Simulation summary

| compound | space group | case | method | remark | result | experimental value |
|---|---|---|---|---|---|---|
| InAlPAs | P3m1, trigonal | - | HSE06@PBE | - | calculated min. direct gap 1.301 eV | - |
| Cd3SSeTe | P3m1 | +3% biaxial strain in the (0001) plane | r2SCAN | - | cell volume per atom 30.7 Å^3/atom | - |
| LiAuSb | P4/nmm, tetragonal | - | BLYP | - | cell volume per atom 24.7 Å^3/atom | - |
| BaLaScO4 | I4mm | - | PBEsol | - | cell volume per atom 15.0 Å^3/atom | - |
| Sn2TeS | P4/mmm, tetragonal | - | PBE | - | cell volume per atom 29.3 Å^3/atom | - |
| Ba2HfPbO6 | P4/mmm, tetragonal | - | SevenNet-0 (machine-learned potential) | - | elastic stiffness constant C44 68.70 GPa | - |
| ZrPd3Si2Ge2 | Pm, monoclinic | - | r2SCAN | - | density of states N(E) averaged over approximately EF ± 0.2 eV 0.466 states/eV per atom | - |
| zinc-blende cadmium sulphide | F-43m, cubic | at 6 GPa | PBE0 | - | calculated min. direct gap 2.808 eV | CdS (cubic, F-43m) at ambient pressure: band gap = 2.41 eV |
| WSeTe | P-6m2, hexagonal | -1% biaxial strain in the (0001) plane | rev-vdW-DF2 | - | lowest optical-branch frequency at the BZ center (negative for an imaginary mode) 23.08 cm-1 | - |
| HfZrNbN3 | I4mm, tetragonal | +2% biaxial strain in the (001) plane | PBEsol | - | density of states N(E) averaged over approximately EF ± 0.2 eV 0.390 states/eV per atom; E(ε) − E(0) 18.49 meV atom⁻¹; average of the two in-plane principal stresses (tension taken as positive) 12.97 GPa | - |
| β-MoSi2 | P6222 | - | LDA | - | elastic stiffness constant C44 151.4 GPa | - |
| Se | P3121 | - | r2SCAN+D3(BJ) | - | cell volume per atom 26.6 Å^3/atom | volume = 27.10 Å³/atom (diffraction) |
| In2TeSe | R3m | - | PBEsol+D3(BJ) | - | cell volume per atom 30.1 Å^3/atom | - |
| YSc | P-6m2, hexagonal | - | PBEsol+SOC | - | calculated E_gap 0.00 eV | - |
| Sc2InAlO6 | R3, rhombohedral | +2% biaxial strain in the (0001) plane | mBJ | doubtful | hole effective mass mh* harmonically averaged over directions 2.109 mₑ | - |
| silver orthovanadate | C2/c, monoclinic | -0.75% biaxial strain in the (001) plane | r2SCAN | - | εzz (z normal to the (001) plane) 0.824 % | - |
| Ag3Au3Sn2 | R-3m, rhombohedral | - | LDA | doubtful: it includes the strain energy of another functional's geometry | ΔHf 0.00 eV atom⁻¹ | - |
| InGa2AlSb4 | P1, triclinic | P1 order with 56% unlike pairs | PBEsol | - | ΔHf -0.09 eV atom⁻¹ | - |
| gadolinium bromotungstate | P-1, triclinic | - | PBE+U | - | ΔHf -2.65 eV atom⁻¹ | - |
| SnSSe | Cm | -1% uniaxial strain along [010] | HSE06@PBE | - | calculated min. direct gap 1.417 eV | - |
| Ca2H3NO6 | P-62m, hexagonal | - | PBEsol+D3(BJ)-ATM | - | calculated min. direct gap 3.514 eV | - |
| 2H-silicon carbide | - | -1.5% uniaxial strain along [0001], other dimensions held | r2SCAN | without LO-TO splitting | highest-frequency Γ mode without LO–TO splitting 873 cm-1 | unstrained SiC (3-layer polytype, F-43m): highest zone-centre phonon = 795 cm⁻¹ (Raman) |
| TiSnF8 | - | 2D sheet, +1% biaxial strain in its plane | optB86b-vdW | - | valence band maximum below the vacuum level 10.85 eV | - |
| Zn2SeTe | Pm | -2.25% biaxial strain in the (001) plane | Stillinger-Weber (force field) | - | E(ε) − E(0) 11.98 meV atom⁻¹; average of the two in-plane principal stresses (tension taken as positive) -3.447 GPa | - |